Computed values

- tungsten phosphide [I4$_1$md, tetragonal], on the lattice of TaP: LDA (remark: doubtful: differences from other cells or methods may come from unequal k-meshes, smearings or other settings) Hill shear modulus 104.3 GPa, Hill Young's modulus E$_H$ 264.2 GPa, elastic stiffness c11 329.0 GPa, elastic stiffness c12 135.8 GPa, elastic stiffness c13 125.3 GPa, elastic stiffness c33 272.9 GPa
- VSeTe [P3m1, trigonal], on the lattice of NbSeTe: PBE+D3(BJ) electronic DOS in a window of about ±0.4 eV centered on the Fermi energy 0.567 states/eV per atom, spin polarization P close to the Fermi level -16.21 %, maximum local spin moment 0.896 μ_B
- ordered HgS$_{0.75}$Se$_{0.25}$ [P3m1, trigonal]: PBE (remark: doubtful) formation enthalpy -0.2 eV per atom
- LaHg$_2$ [P6/mmm, hexagonal], -2% biaxial strain in the (0001) plane: PBEsol volume per atom 25 Å^3/atom [experimental value: unstrained LaHg2 (P6/mmm): volume = 25.83 Å³/atom (diffraction)]
- VNiP [F$\bar{4}$3m, cubic]: PBEsol volume per atom 13 Å^3/atom
- Cd$_3$STe$_2$ [I$\bar{4}$m2, tetragonal]: HSE06 calculated minimum vertical band gap 1.353 eV
- θ-CuGa$_2$ [P4/mmm, tetragonal], -0.75% biaxial strain in the (001) plane: r²SCAN (remark: without LO-TO splitting) ω$_{max}$(Γ) 248 cm⁻¹
- HfNbSiGeO$_8$ [I$\bar{4}$m2, tetragonal]: MACE-MPA-0 (machine-learned potential) incompressibility 205 GPa